First-principles data

We ran PET-OMat-S (machine-learned potential) on Y2GaAlP4 (Cm) and found that its shear modulus (Hill average) is 11.40 GPa, its Young's modulus (Hill average) is 31.44 GPa, its Poisson's ratio (Hill average) is 0.379, its longitudinal speed of sound in a polycrystal is 4.268 km/s, its transverse speed of sound in a polycrystal is 1.887 km/s and its elastic Debye temperature is 214.5 K. We ran PBE on TaVCN (Cm) and found that its energy of formation is -0.67 eV per atom. We ran PBE on hexagonal K₂N₂TeZn₃ (P6/mmm, No. 191) (under an applied pressure of 0.5 GPa) and found that its calculated smallest direct gap is 0.991 eV. When hexagonal CoRh (P6̄m2, No. 187) (+1% biaxial strain parallel to (0001)) is calculated with PET-OMat-S (machine-learned potential) (remark: without LO-TO splitting), the top optical phonon is 254 cm⁻¹. We ran r2SCAN+rVV10 on hexagonal Mo₃PtS₈ (P6̄m2, No. 187) (remark: doubtful: it includes the strain energy of another functional's geometry) and found that its energy of formation is -0.73 eV per atom. We ran PBE+SOC on BaPbZr2O6 (Pmm2) (+3% biaxial strain in the (001) plane) (remark: doubtful) and found that its mean electron mass is 0.82 electron masses. When orthorhombic Ge₃KP₃ (Pmc2₁, No. 26) (+2.4% biaxial (001) strain at constant perpendicular cell length) is calculated with LDA, the energy relative to the unstrained cell is 6.781 meV/atom and the mean in-plane stress, positive in tension is 1.909 GPa. We ran CHGNet 0.3.0 (machine-learned potential) on a two-dimensional (2D) nanosheet of ZrTe₂ (zirconium ditelluride) (εxx = +1%, other strain components zero, x ∥ shortest lattice vector) (remark: without LO-TO splitting) and found that its top optical phonon is 122 cm⁻¹. We ran B3LYP on monoclinic BaO₄Sn₃ (Cm, No. 8) (under an applied pressure of 2 GPa) and found that its calculated smallest direct gap is 1.884 eV. When a sheet of ScSbSeTe2 is calculated with LAK (remark: doubtful), the electron affinity is 5.07 eV. When MoVC2 (P63mc) (at 6 GPa) is calculated with PBE, the density is 6.553 g/cm³, the mean distance to the nearest neighbour is 2.018 Å and the mean distance from the V site to its 4 nearest neighbours is 2.020 Å. When trigonal BrCd₂Sb (P3m1, No. 156) is calculated with SevenNet-0 (machine-learned potential), the bulk modulus is 29 GPa. When rhombohedral BiIn₂SbTe₆ (R3m, No. 160) (-1% biaxial strain parallel to (001)) is calculated with PBE+D3(BJ), the lattice constant a is 4.268 Å, the lattice constant c is 59.37 Å, the density is 7.055 g/cm³, the mean distance to the nearest neighbour is 2.986 Å, the shortest distance from In to its first shell of neighbours is 2.900 Å and the longest distance from In to its first shell of neighbours is 3.104 Å. When Pt2NCl (P-4m2) (+1.6% biaxial strain in the (001) plane, other dimensions held) is calculated with PET-OMat-S (machine-learned potential), the energy relative to the unstrained cell is 5.590 meV/atom and the mean in-plane stress, positive in tension is 3.380 GPa. When W3MoO12 (I4mm) (-2% biaxial strain in the (001) plane) is calculated with PW91 (remark: doubtful: the gap is so narrow that the bands may be inverted), the mean electron mass is 0.23 electron masses. We ran r2SCAN on Sr2TiFeO6 (Fm-3m) (+3% uniaxial strain along [110]) and found that its calculated band gap is 0.00 eV. We ran PBE on monoclinic ordered Ta₀.₂₅Nb₀.₇₅O₂ (C2/m, No. 12) and found that its energy of formation is -2.57 eV per atom. When trigonal C₆Ta₂Ti₂VZr (P3m1, No. 156) is calculated with rSCAN, the density of states within about 0.4 eV of the Fermi level is 0.291 states/eV per atom. We ran PBE on cubic ZnO (zinc oxide) (F4̄3m, No. 216) and found that its volume is 12.3 Å³ per atom. Experimentally, ZnO (P63mc) has a volume of 11.90 Å³/atom (293 K, diffraction). When cubic Ge₂O₆SnTi (Fm3̄m, No. 225) (under an applied pressure of 3 GPa) is calculated with PBEsol (remark: without LO-TO splitting), the top optical phonon is 896 cm⁻¹. We ran EAM (force field) on trigonal Ag₆Co₅Cu (P3m1, No. 156) (-1.2% biaxial strain parallel to (101̄0)) and found that its volume is 14.2 Å³ per atom. We ran PET-OMAD-S+D3(BJ) (machine-learned potential) on trigonal S₃SeSnTi (P3m1, No. 156) (remark: without LO-TO splitting) and found that its top optical phonon is 351 cm⁻¹. When trigonal Al₂O₆ScY (P3̄m1, No. 164) (+1% biaxial strain parallel to (101̄0)) is calculated with PET-OMat-S (machine-learned potential), the volume is 11.4 Å³ per atom. We ran GW (G₀W₀@PBE) on trigonal As₂CaMg₂ (P3̄m1, No. 164) and found that its calculated band gap is 2.11 eV.